First-principles data

MgCd3Te4 in P3m1 was studied in evGW0@r2SCAN, where its calculated E_gap equals 2.14 eV.
Within LDA, tetragonal BaPt2Au4 in I4/mmm is found to have a mean density of states in a window of roughly ±0.2 eV centred on EF of 0.444 states/eV per atom.
orthorhombic Cd3Zn2Se2Te3 in Imm2 (biaxial ε∥ = -2%, (010) plane) was studied in PBEsol, where its mean atomic volume equals 28.4 Å³/atom.
orthorhombic CaAuSi in Pmma was studied in PBEsol, where its transverse wave speed cT in a polycrystalline solid equals 1.931 km/s and its Debye temperature from elastic constants equals 232.1 K.
monoclinic Na3ZnF6 in C2/m was studied in r2SCAN (remark: without LO-TO splitting), where its highest Γ-point phonon frequency equals 477 cm^-1.
Within MS-PBEl, rhombohedral RbKBaSrBr6 in R3 is found to have a calculated minimum vertical band gap of 5.343 eV.
monoclinic HgZnSeS in Cc ([010] axis strained uniaxially by -1.2%) was studied in HSE06, where its lattice parameter a equals 8.230 Å, its b-axis lattice constant equals 8.131 Å, its lattice constant c equals 7.076 Å, its D_calc equals 6.460 g/cm3, its ⟨dNN⟩ equals 2.434 Å and its smallest first-neighbour distance of mercury equals 2.562 Å.
Within HSE06, tetragonal LaAg2Al2 in I4/mmm is found to have a mean atomic volume of 21.6 Å³/atom.
Within r2SCAN+SOC, tetragonal VPt2 in I4/mmm is found to have a formation energy from the elements of -0.48 eV atom⁻¹. When VPt2 (Immm) is measured, the formation enthalpy is -111.6 kJ/mol, or -0.3856 eV/atom (direct synthesis calorimetry at 1473 K).
Within mBJ, MgCd2Zn2Se5 in Imm2 is found to have a calculated E_gap of 2.44 eV.
orthorhombic NbW3 in Immm (under 8 GPa pressure) was studied in optB86b-vdW, where its mean density of states in a window of roughly ±0.2 eV centred on EF equals 0.388 states/eV per atom and its average Fermi velocity equals 7.970 10⁵ m/s.
Within PBEsol, hexagonal FeGa2Si in P6_3/mmc (-3.6% (0001) biaxial strain, out-of-plane dimension fixed) is found to have a mean density of states in a window of roughly ±0.2 eV centred on EF of 0.375 states/eV per atom, an energy relative to the unstrained structure of 47.14 meV atom⁻¹ and an average in-plane stress (σxx + σyy)/2 (tensile > 0) of -17.48 GPa.
Within AM05, trigonal Cd2Zn2STe3 in P3m1 (remark: without LO-TO splitting) is found to have a highest Γ-point phonon frequency of 289 cm^-1.
KRbAu2 in P4/mmm was studied in r2SCAN+D3(BJ), where its formation energy from the elements equals -0.28 eV atom⁻¹.
trigonal ZrP2O6F2 in P-3m1 was studied in rVV10, where its lowest ω_opt(Γ) (< 0 if imaginary) equals 23.71 cm^-1.
Within HSE06, orthorhombic HfRhNiCu in Pmmm (biaxial ε∥ = +1.6%, (001) plane) is found to have a mean density of states in a window of roughly ±0.2 eV centred on EF of 0.223 states/eV per atom, an average Fermi velocity of 3.627 10⁵ m/s and an average in-plane stress (σxx + σyy)/2 (tensile > 0) of 4.390 GPa.